{"formula": "Co5B2As", "sg": "I4/mcm", "xc": "DFT (r2SCAN)", "cell volume per atom [Å³/atom]": 10}
{"formula": "KSbS2", "sg": "P21/c", "xc": "DFT (PBEsol)", "cell volume per atom [Å³/atom]": 29}
{"formula": "La6Ge6V5S22", "sg": "P-1", "xc": "r2SCAN+rVV10", "cell volume per atom [Å³/atom]": 21}
{"formula": "GdPSe", "sg": "Pnma", "xc": "DFT (r2SCAN)", "cell volume per atom [Å³/atom]": 22}
{"formula": "CuBTe2", "sg": "Pna21", "xc": "HSE06+D3", "cell volume per atom [Å³/atom]": 21}
{"formula": "AgBe2InTe4", "sg": "I-42m", "xc": "HSE06+D3", "cell volume per atom [Å³/atom]": 26}
{"formula": "La6TaO12", "sg": "R-3", "xc": "DFT (r2SCAN)", "cell volume per atom [Å³/atom]": 16}
{"formula": "Cu3O2(O2)", "sg": "P-1", "xc": "r2SCAN+U+rVV10", "cell volume per atom [Å³/atom]": 10}
{"formula": "HfZr2Ni2", "sg": "C2/m", "xc": "DFT (r2SCAN)", "cell volume per atom [Å³/atom]": 18}
{"formula": "Ca2Zr5N8", "sg": "C2/m", "xc": "DFT (r2SCAN)", "cell volume per atom [Å³/atom]": 14}
{"formula": "CsLiPt8Cd2In13", "sg": "P-4m2", "xc": "r2SCAN+rVV10", "cell volume per atom [Å³/atom]": 22}
{"formula": "Mg4Cr3TiN8", "sg": "R-3m", "xc": "DFT (PBEsol)", "cell volume per atom [Å³/atom]": 9}
{"formula": "CuInTeS", "sg": "Cc", "xc": "r2SCAN+rVV10", "cell volume per atom [Å³/atom]": 25}
{"formula": "beta-FeB", "sg": "Pnma", "xc": "DFT (r2SCAN)", "cell volume per atom [Å³/atom]": 8, "measured": "volume 8.23 Å³/atom (300 K, diffraction)"}
{"formula": "Mg8Nb7O24(HCO3)", "sg": "Pm", "xc": "r2SCANh", "cell volume per atom [Å³/atom]": 13}
{"formula": "Mg2Cd3TeS4", "sg": "I-4m2", "xc": "r2SCAN+rVV10", "cell volume per atom [Å³/atom]": 26}
{"formula": "Fe5Pd", "sg": "P6/mmm", "xc": "DFT (r2SCAN)", "cell volume per atom [Å³/atom]": 13}
{"formula": "Mo6GaSi11", "sg": "P21/m", "xc": "DFT (r2SCAN)", "cell volume per atom [Å³/atom]": 14}
{"formula": "TlPrS2", "sg": "R-3m", "xc": "r2SCAN+rVV10", "cell volume per atom [Å³/atom]": 28}
{"formula": "KSc2Ti2B6O2", "sg": "P-3m1", "xc": "DFT (r2SCAN)", "cell volume per atom [Å³/atom]": 10}
{"formula": "SiC2", "sg": "P41212", "xc": "hybrid DFT (HSE06)", "cell volume per atom [Å³/atom]": 9}
{"formula": "NiPd3AuCdAl3", "sg": "Amm2", "xc": "DFT (r2SCAN)", "cell volume per atom [Å³/atom]": 15}
{"formula": "ZrSi (zirconium monosilicide)", "sg": "Fm-3m", "xc": "DFT (r2SCAN)", "cell volume per atom [Å³/atom]": 20, "measured": "ZrSi (Cmcm): volume 17.49 Å³/atom (diffraction)"}
{"formula": "Zn2As2O7 (zinc pyroarsenate)", "sg": "C2/c", "xc": "DFT (r2SCAN)", "cell volume per atom [Å³/atom]": 12}
{"formula": "HfGeTe", "sg": "P4/nmm", "xc": "DFT (r2SCAN)", "cell volume per atom [Å³/atom]": 24, "measured": "volume 21.22 Å³/atom (diffraction)"}
{"formula": "Lu7AgGe4O20", "sg": "P1", "xc": "DFT (r2SCAN)", "cell volume per atom [Å³/atom]": 14}
{"formula": "Hf29TiO32N18", "sg": "Cm", "xc": "DFT (r2SCAN)", "cell volume per atom [Å³/atom]": 14}
{"formula": "YAl3C3", "sg": "P63mc", "xc": "DFT (r2SCAN)", "cell volume per atom [Å³/atom]": 13}
{"formula": "pyrochlore holmium dititanate", "xc": "DFT (r2SCAN)", "cell volume per atom [Å³/atom]": 12}
{"formula": "GeSi5", "sg": "C2", "xc": "r2SCAN+rVV10", "cell volume per atom [Å³/atom]": 22}
{"formula": "MoBSb", "sg": "C2/m", "xc": "DFT (r2SCAN)", "cell volume per atom [Å³/atom]": 17}
{"formula": "Y7Cu3Te12", "sg": "P1", "xc": "r2SCAN+rVV10", "cell volume per atom [Å³/atom]": 31}